{"formula": "SnZrPb2O6", "sg": "Pmm2", "xc": "DFT (PBEsol)", "lattice constant a [Å]": 4.123, "lattice constant b [Å]": 5.795, "lattice constant c [Å]": 5.900, "density [g/cm³]": 8.485, "mean distance to the nearest neighbour [Å]": 2.103}
{"formula": "2H-NbS2", "sg": "P63/mmc", "case": "+0.75% uniaxial strain along [1-100]", "experimental value": "unstrained NbS2 (P63/mmc): a = 3.33, c = 11.95 Å (X-ray diffraction); unstrained NbS2 (hexagonal, P63/mmc): density = 4.41 g/cm³", "xc": "r2SCAN+D3(BJ)", "lattice constant a [Å]": 3.347, "lattice constant c [Å]": 11.92, "density [g/cm³]": 4.532, "mean distance to the nearest neighbour [Å]": 2.470, "shortest distance from S to its first shell of neighbours [Å]": 2.470, "longest distance from S to its first shell of neighbours [Å]": 2.475}
{"formula": "Te2Se", "sg": "R3m", "xc": "HSE06+D3", "lattice constant a [Å]": 4.038, "lattice constant c [Å]": 19.58, "density [g/cm³]": 6.021, "mean distance to the nearest neighbour [Å]": 2.868, "shortest distance from Se to its first shell of neighbours [Å]": 2.814, "longest distance from Se to its first shell of neighbours [Å]": 2.814}
{"formula": "Hg3ZnS2Te2", "sg": "P3m1", "case": "+2.4% biaxial strain in the (0001) plane", "xc": "r2SCAN meta-GGA", "lattice constant a [Å]": 4.439, "lattice constant c [Å]": 14.02, "density [g/cm³]": 6.848, "mean distance to the nearest neighbour [Å]": 2.575, "shortest distance from Te to its first shell of neighbours [Å]": 2.697, "longest distance from Te to its first shell of neighbours [Å]": 2.829}
{"formula": "TiSn3SSe7", "sg": "Pm", "case": "-1.6% biaxial strain in the (001) plane", "xc": "r2SCAN+D3(BJ)", "lattice constant a [Å]": 6.440, "lattice constant b [Å]": 3.689, "lattice constant c [Å]": 12.40, "density [g/cm³]": 5.575, "mean distance to the nearest neighbour [Å]": 2.608, "shortest distance from Ti to its first shell of neighbours [Å]": 2.404}
{"formula": "zinc orthostannate", "sg": "I-42d", "case": "under 2.5 GPa pressure", "experimental value": "Zn2SnO4 (spinel, Fd-3m) at ambient pressure: density = 6.393 g/cm³ (X-ray density)", "xc": "HSE06 hybrid DFT", "lattice constant a [Å]": 7.279, "lattice constant c [Å]": 6.717, "density [g/cm³]": 5.850, "mean distance to the nearest neighbour [Å]": 1.958, "mean distance from the Sn site to its 4 nearest neighbours [Å]": 1.956}
{"formula": "Ge4SPoTe2", "sg": "Fmm2", "case": "(001)-plane biaxial strain: +0.8%", "xc": "HSE06 hybrid DFT", "lattice constant a [Å]": 8.250, "lattice constant b [Å]": 11.92, "mean distance to the nearest neighbour [Å]": 2.660, "shortest distance from Po to its first shell of neighbours [Å]": 2.978}
{"formula": "LaLuO3", "sg": "P3m1", "case": "+1.6% biaxial strain in the (11-20) plane", "xc": "r2SCAN meta-GGA", "lattice constant a [Å]": 3.797, "lattice constant c [Å]": 6.044, "density [g/cm³]": 8.104, "mean distance to the nearest neighbour [Å]": 2.295, "shortest distance from Lu to its first shell of neighbours [Å]": 2.178, "longest distance from Lu to its first shell of neighbours [Å]": 2.208}
{"formula": "magnesium indium sulfide", "sg": "P63mc", "case": "uniaxial [1-100] strain of -1%", "experimental value": "unstrained MgIn2S4 (spinel, Fd-3m): density = 4.132 g/cm³ (X-ray density)", "xc": "r2SCAN+D3(BJ)", "lattice constant a [Å]": 3.944, "lattice constant c [Å]": 24.00, "density [g/cm³]": 3.899, "mean distance to the nearest neighbour [Å]": 2.469, "shortest distance from Mg to its first shell of neighbours [Å]": 2.360, "longest distance from Mg to its first shell of neighbours [Å]": 2.606}
{"formula": "Sn2CdPb2S5", "sg": "R-3m", "case": "(0001)-plane biaxial strain: +1%", "xc": "HSE06 hybrid DFT", "lattice constant a [Å]": 4.150, "lattice constant c [Å]": 49.62, "density [g/cm³]": 6.222, "mean distance to the nearest neighbour [Å]": 2.895, "shortest distance from Sn to its first shell of neighbours [Å]": 2.911, "longest distance from Sn to its first shell of neighbours [Å]": 2.916}
{"formula": "AlCsAsH", "sg": "P3m1", "case": "(0001)-plane biaxial strain: +0.8%", "xc": "HSE06 hybrid DFT", "lattice constant a [Å]": 4.178, "lattice constant c [Å]": 6.641, "density [g/cm³]": 3.901, "mean distance to the nearest neighbour [Å]": 2.156, "shortest distance from As to its first shell of neighbours [Å]": 2.520, "longest distance from As to its first shell of neighbours [Å]": 2.520}
{"formula": "cubic perovskite cesium lead chloride", "experimental value": "a = 5.599 Å (cubic perovskite, above 47 C), density = 4.168 g/cm³ (cubic perovskite, 323 K, X-ray)", "xc": "r2SCAN meta-GGA", "lattice constant a [Å]": 5.669, "density [g/cm³]": 4.069, "mean distance to the nearest neighbour [Å]": 3.069}
{"formula": "EuCuSF", "sg": "P4/nmm", "case": "-1% uniaxial strain along [001]", "experimental value": "unstrained EuCuSF (P4/nmm): a = 3.947, c = 8.643 Å", "xc": "DFT (PBEsol)", "lattice constant a [Å]": 3.847, "lattice constant c [Å]": 8.382, "density [g/cm³]": 7.136, "mean distance to the nearest neighbour [Å]": 2.412, "shortest distance from S to its first shell of neighbours [Å]": 2.384, "longest distance from S to its first shell of neighbours [Å]": 2.384}
{"formula": "In2AlGa3Li2", "sg": "Immm", "xc": "r2SCAN meta-GGA", "remark": "doubtful: the k-mesh, or the interpolation on it, may be too coarse", "lattice constant a [Å]": 4.061, "lattice constant b [Å]": 4.301, "lattice constant c [Å]": 17.11}
{"formula": "Ni4In", "sg": "Immm", "case": "FM spin arrangement", "xc": "r2SCAN meta-GGA", "lattice constant a [Å]": 2.841, "lattice constant b [Å]": 3.200, "lattice constant c [Å]": 13.61, "density [g/cm³]": 9.383, "mean distance to the nearest neighbour [Å]": 2.459}
{"formula": "Al2CoTi2", "sg": "R3m", "xc": "DFT (PBEsol)", "lattice constant a [Å]": 2.833, "lattice constant c [Å]": 32.05, "density [g/cm³]": 4.664, "mean distance to the nearest neighbour [Å]": 2.613}
{"formula": "CdCaBaAs2", "sg": "Cmc21", "xc": "HSE06 hybrid DFT", "lattice constant a [Å]": 4.462, "lattice constant b [Å]": 17.83, "lattice constant c [Å]": 7.176, "density [g/cm³]": 5.116, "mean distance to the nearest neighbour [Å]": 2.891}
{"formula": "Bi2Se3O10", "sg": "C2/c", "experimental value": "b = 7.438 Å (single crystal, 173 K, single-crystal X-ray diffraction, on the paper's own axes)", "xc": "r2SCAN meta-GGA", "lattice constant a [Å]": 15.96, "lattice constant b [Å]": 7.554, "lattice constant c [Å]": 8.079, "density [g/cm³]": 6.029, "mean distance to the nearest neighbour [Å]": 1.767, "β of the conventional cell [°]": 112.8}
{"formula": "Sn2ZnNiU2", "sg": "P-6m2", "case": "(0001)-plane biaxial strain: +1%", "xc": "DFT (PBEsol)", "lattice constant a [Å]": 4.874, "lattice constant c [Å]": 5.633, "density [g/cm³]": 12.00, "mean distance to the nearest neighbour [Å]": 2.797, "shortest distance from Zn to its first shell of neighbours [Å]": 2.814, "longest distance from Zn to its first shell of neighbours [Å]": 3.158}
{"formula": "Al4CuRu", "sg": "C2/m", "xc": "r2SCAN meta-GGA", "lattice constant a [Å]": 8.890, "lattice constant b [Å]": 3.168, "lattice constant c [Å]": 6.296, "density [g/cm³]": 5.454, "mean distance to the nearest neighbour [Å]": 2.582, "β of the conventional cell [°]": 110.6}
{"formula": "Co2PtNi", "sg": "P4/mmm", "case": "-1.6% biaxial strain in the (001) plane", "xc": "DFT (PBEsol)", "lattice constant a [Å]": 3.521, "lattice constant c [Å]": 3.714, "density [g/cm³]": 13.40, "mean distance to the nearest neighbour [Å]": 2.490, "shortest distance from Pt to its first shell of neighbours [Å]": 2.490, "longest distance from Pt to its first shell of neighbours [Å]": 2.559}
{"formula": "Zn3Mg3S4Se2", "sg": "P3m1", "case": "uniaxial [1-100] strain of -2%", "xc": "HSE06 hybrid DFT", "lattice constant a [Å]": 3.934, "lattice constant c [Å]": 19.62, "density [g/cm³]": 3.457, "mean distance to the nearest neighbour [Å]": 2.398, "shortest distance from S to its first shell of neighbours [Å]": 2.344, "longest distance from S to its first shell of neighbours [Å]": 2.457}
{"formula": "Ni4Pt4Fe5", "sg": "I4/m", "case": "under 8 GPa pressure", "xc": "DFT (PBEsol)", "lattice constant a [Å]": 9.316, "lattice constant c [Å]": 3.584, "density [g/cm³]": 13.82, "mean distance to the nearest neighbour [Å]": 2.498, "shortest distance from Pt to its first shell of neighbours [Å]": 2.506, "longest distance from Pt to its first shell of neighbours [Å]": 2.696}
{"formula": "A15 Nb3Si", "sg": "Pm-3n", "case": "+2.4% biaxial strain in the (111) plane", "experimental value": "unstrained Nb3Si (A15, Pm-3n): a = 5.12 Å (metastable, made by explosive compression); unstrained Nb3Si (Ti3P type, P42/n): density = 7.52 g/cm³ (from lattice parameters)", "xc": "r2SCAN meta-GGA", "lattice constant a [Å]": 5.138, "density [g/cm³]": 7.525, "mean distance to the nearest neighbour [Å]": 2.641, "shortest distance from Nb to its first shell of neighbours [Å]": 2.569, "longest distance from Nb to its first shell of neighbours [Å]": 3.243, "strain normal to the (111) plane [%]": -2.367}
{"formula": "WSe3O12", "sg": "C2", "case": "uniaxial [001] strain of +1%", "xc": "HSE06 hybrid DFT", "lattice constant a [Å]": 9.596, "lattice constant b [Å]": 7.876, "lattice constant c [Å]": 4.616, "density [g/cm³]": 6.638, "mean distance to the nearest neighbour [Å]": 1.786, "shortest distance from O to its first shell of neighbours [Å]": 1.724}
{"formula": "Ru5Ir", "sg": "Cmmm", "case": "under 3 GPa pressure", "xc": "r2SCAN meta-GGA", "lattice constant a [Å]": 3.790, "lattice constant b [Å]": 11.36, "lattice constant c [Å]": 3.789, "density [g/cm³]": 14.20, "mean distance to the nearest neighbour [Å]": 2.669, "shortest distance from Ru to its first shell of neighbours [Å]": 2.664}
{"formula": "ZnV3", "sg": "Pm-3m", "case": "without spin polarization", "xc": "DFT (PBEsol)", "lattice constant a [Å]": 3.741, "density [g/cm³]": 6.918, "mean distance to the nearest neighbour [Å]": 2.646}
{"formula": "AlBN2", "sg": "Pmm2", "case": "under 6 GPa pressure", "xc": "r2SCAN+rVV10", "lattice constant a [Å]": 2.731, "lattice constant b [Å]": 5.657, "lattice constant c [Å]": 4.981, "density [g/cm³]": 2.840, "mean distance to the nearest neighbour [Å]": 1.527, "shortest distance from Al to its first shell of neighbours [Å]": 1.717}
{"formula": "ordered Mg0.4Cd0.6S", "sg": "I-4m2", "xc": "HSE06 hybrid DFT", "lattice constant a [Å]": 4.104, "lattice constant c [Å]": 28.88, "density [g/cm³]": 3.729, "mean distance to the nearest neighbour [Å]": 2.491}
{"formula": "Al2In2NAs3", "sg": "Pmm2", "xc": "r2SCAN meta-GGA", "lattice constant a [Å]": 4.002, "lattice constant b [Å]": 7.909, "lattice constant c [Å]": 5.473, "density [g/cm³]": 5.007, "mean distance to the nearest neighbour [Å]": 2.256, "shortest distance from Al to its first shell of neighbours [Å]": 1.903}
{"formula": "Pt2NbSSe5", "sg": "P3m1", "case": "under 3 GPa pressure", "xc": "r2SCAN+D3(BJ)", "lattice constant a [Å]": 3.601, "lattice constant c [Å]": 15.99, "density [g/cm³]": 8.417, "mean distance to the nearest neighbour [Å]": 2.506, "shortest distance from S to its first shell of neighbours [Å]": 2.405, "longest distance from S to its first shell of neighbours [Å]": 2.405}
{"formula": "ordered AlAs0.75Sb0.25", "sg": "P-4m2", "xc": "HSE06 hybrid DFT", "lattice constant a [Å]": 4.100, "lattice constant c [Å]": 11.60, "density [g/cm³]": 3.871, "mean distance to the nearest neighbour [Å]": 2.495}